DFT results

Within r2SCAN, at 300 K with vibrations, CaYZn₁₀ [Pmmm] is found to have a mean atomic volume at T = 300 K (r²SCAN, lattice vibrations included) of 17.08 Å³/atom. Within r2SCAN, at 300 K with vibrations, LaNiP [P63/mmc] is found to have a mean atomic volume at T = 300 K (r²SCAN, lattice vibrations included) of 19.37 Å³/atom. M-GdTaO₄ was studied in r2SCAN, at 300 K with vibrations, where its mean atomic volume at T = 300 K (r²SCAN, lattice vibrations included) equals 12.77 Å³/atom. In experiments on GdTaO4 (P2/c), the volume is 12.61 Å³/atom (diffraction). Within r2SCAN, at 300 K with vibrations, UMn [Fd-3m] is found to have a mean atomic volume at T = 300 K (r²SCAN, lattice vibrations included) of 16.97 Å³/atom. Within r2SCAN, at 300 K with vibrations, LiTa₃B₈ [P6/mmm] is found to have a mean atomic volume at T = 300 K (r²SCAN, lattice vibrations included) of 9.31 Å³/atom. LaNi2P2 [I4/mmm] was studied in r2SCAN, at 300 K with vibrations, where its mean atomic volume at T = 300 K (r²SCAN, lattice vibrations included) equals 16.16 Å³/atom. In the lab, it shows a volume of 15.47 Å³/atom (diffraction). Sc₅Si₂Te₂ [Cmcm] was studied in r2SCAN, at 300 K with vibrations, where its mean atomic volume at T = 300 K (r²SCAN, lattice vibrations included) equals 22.82 Å³/atom. Within r2SCAN, at 300 K with vibrations, Bi₂(SO₄)₃ [C2/c] is found to have a mean atomic volume at T = 300 K (r²SCAN, lattice vibrations included) of 14.51 Å³/atom. Within r2SCAN, at 300 K with vibrations, B1 YC is found to have a mean atomic volume at T = 300 K (r²SCAN, lattice vibrations included) of 16.61 Å³/atom. Nb₃Te₄Se₂ [C2/m] was studied in r2SCAN+rVV10, at 300 K with vibrations, where its mean atomic volume at T = 300 K (r²SCAN, lattice vibrations included) equals 25.53 Å³/atom. Sc₂Si [Pnma] was studied in r2SCAN, at 300 K with vibrations, where its mean atomic volume at T = 300 K (r²SCAN, lattice vibrations included) equals 20.67 Å³/atom. Within r2SCAN+rVV10, at 300 K with vibrations, ordered Mg₀.₂₅Cd₀.₇₅S [P4̄3m] is found to have a mean atomic volume at T = 300 K (r²SCAN, lattice vibrations included) of 24.51 Å³/atom.